TiNb2C2 (C2/c) was studied in r2SCAN+rVV10, where its volume equals 12.8 Å³/atom. Within r2SCAN+U+rVV10, monoclinic CuGdKO₃ (C2/m) is found to have a volume of 14.2 Å³/atom. Within r2SCAN+rVV10, rhombohedral CN (R3̄m) is found to have a volume of 10.9 Å³/atom. orthorhombic ordered W₀.₈₁₂₅Mo₀.₁₈₇₅ (Amm2) was studied in r2SCAN, where its volume equals 15.9 Å³/atom. Within r2SCAN, monoclinic Ru₃Zr₂Si₄ (C2/c) is found to have a volume of 14.8 Å³/atom. Within PBEsol, tetragonal BiSn₂Ga (I4̄2d) is found to have a volume of 33.4 Å³/atom. orthorhombic Sc₂MnO₄ (Imma) was studied in r2SCAN, where its volume equals 12.2 Å³/atom. Within r2SCAN+U, tetragonal Hg₁₅Cu₃₂CaO₆₄ (I4̄) is found to have a volume of 11.1 Å³/atom. orthorhombic Ba₂₄Mn₇O₄₀As (Imm2) was studied in r2SCAN+U, where its volume equals 17.5 Å³/atom. tetragonal In₈Cu₇NaS₁₆ (I4̄) was studied in r2SCANh, where its volume equals 21.7 Å³/atom. rock-salt MgS was studied in PBEsol, where its volume equals 17.4 Å³/atom. In experiments on it, the volume is 17.61 Å³/atom (diffraction). Within r2SCAN, cubic Pd₅CuTe₈ (F4̄3m) is found to have a volume of 25.2 Å³/atom. orthorhombic In₂Ca₃O₆ (Pmc2₁) was studied in r2SCAN, where its volume equals 13.3 Å³/atom. cubic GaPdTi₆N₂ (Fm3̄m) was studied in r2SCAN, where its volume equals 13.7 Å³/atom. Within r2SCAN, monoclinic W₅Ta₆Ti (P2/m) is found to have a volume of 16.9 Å³/atom. rhombohedral GaNaO₂ (R3̄m) was studied in r2SCAN+rVV10, where its volume equals 10.1 Å³/atom. Experiment gives GaNaO2 (Pna21) a volume of 13.12 Å³/atom (diffraction). LiNb2Te4 (P3m1) was studied in optB86b-vdW, where its volume equals 25.8 Å³/atom. Within r2SCAN, NiPtSn4 (P4/mmm) is found to have a volume of 21.4 Å³/atom. NiIn12V3O28 (Imm2) was studied in r2SCAN, where its volume equals 11.8 Å³/atom. Within r2SCAN, tetragonal Al₈Cu₄Ag₃CsTe₁₆ (I4̄) is found to have a volume of 30.4 Å³/atom. Within r2SCAN, UVC2 (R-3m) is found to have a volume of 11.6 Å³/atom. Within r2SCAN, triclinic SnZnCu₂SeS₃ (P1) is found to have a volume of 20.6 Å³/atom. Within r2SCAN, orthorhombic Lu₂SrO₄ (Cmcm) is found to have a volume of 14.1 Å³/atom. orthorhombic Ta₂Sn₂O₇ (Cmc2₁) was studied in HSE06, where its volume equals 13.9 Å³/atom. When Ta2Sn2O7 (Fd-3m) is measured, the volume is 13.08 Å³/atom (diffraction). tetragonal Ga₅Ni (I4/mcm) was studied in PBEsol, where its volume equals 15.6 Å³/atom. Within r2SCAN, TbOBr (P4/nmm) is found to have a volume of 21.1 Å³/atom. Within r2SCAN+U+rVV10, triclinic Mn₂CoNi₂Li₅O₁₀ (P1) is found to have a volume of 8.4 Å³/atom. monoclinic Pb₃Na₂S₄ (C2/m) was studied in r2SCAN+rVV10, where its volume equals 27.0 Å³/atom. Within r2SCAN, trigonal Nb₂Mn₂Zn₂O₉ (P3̄c1) is found to have a volume of 11.3 Å³/atom. As measured, Nb2Mn2Zn2O9 (P3c1) has a volume of 11.46 Å³/atom (diffraction). Within r2SCAN, LaPdPt3B (P6/mmm) is found to have a volume of 16.7 Å³/atom. rhombohedral Ti₅Al₂N₃ (R3̄m) (non-spin-polarized) was studied in r2SCAN, where its volume equals 12.3 Å³/atom. rhombohedral ordered ScSe₀.₂S₀.₈ (R3̄m) was studied in r2SCAN+rVV10, where its volume equals 18.0 Å³/atom.